Simulation summary

In the lab, unstrained AsNi (P63/mmc) shows a resistivity of 34 μΩ cm (powder, 300 K, four-lead). With r²SCAN, we obtain for nickeline (AsNi) (+2% biaxial strain in the (0001) plane, other dimensions held) a room-temperature resistivity of 17.2 micro-ohm cm.